Simulation summary

- YCuO₃ in #167, +1.6% biaxial strain in the (0001) plane: DFT-HSE06 volume per atom 11 Å³ per atom
- PuNTe in #129, +2% biaxial strain in the (001) plane: SevenNet-l3i5 (machine-learned potential) volume per atom 19 Å³ per atom
- BeMg2Se2Te in P3m1: DFT-HSE06 volume per atom 25 Å³ per atom
- CsKInBi in #160: DFT-PBEsol volume per atom 42 Å³ per atom
- Mg4Pt3Al in P4/mmm: DFT-PBEsol volume per atom 16 Å³ per atom
- Sr6MoW3O18 in R3: DFT-r2SCAN volume per atom 14 Å³ per atom
- Al₃P₂As in #15: DFT-PBEsol volume per atom 17 Å³ per atom
- B2 SrO, at 15 GPa: rigid-ion Morse (force field) volume per atom 13 Å³ per atom; vs measured: SrO (Fm-3m) at ambient pressure: volume 17.18 Å³/atom (diffraction)
- hexagonal-diamond Ge: GFN1-xTB (tight binding) volume per atom 24 Å³ per atom; vs measured: Ge (Fd-3m): volume 22.64 Å³/atom (298 K, diffraction)
- Ag₅Cu₃ in #107, -1% uniaxial strain along [100]: PET-OMAD-S (machine-learned potential) volume per atom 15 Å³ per atom
- ScMn₂B₆ in #71, spins alternating (010) planes: DFT-r2SCAN volume per atom 9 Å³ per atom
- Ca₂Ag₈BiSb in #115: DFT-PBEsol volume per atom 20 Å³ per atom
- SnBr₂I₂ in #15, at 1 GPa: PET-OMAD-S+D3(BJ) (machine-learned potential) volume per atom 33 Å³ per atom
- Al3As2Sb in P-3m1: DFT-r2SCAN volume per atom 20 Å³ per atom
- Cd₆OTe₅ in #156: DFT-r2SCAN volume per atom 32 Å³ per atom
- Mg₇SnO₈ in #166: DFT-r2SCAN volume per atom 10 Å³ per atom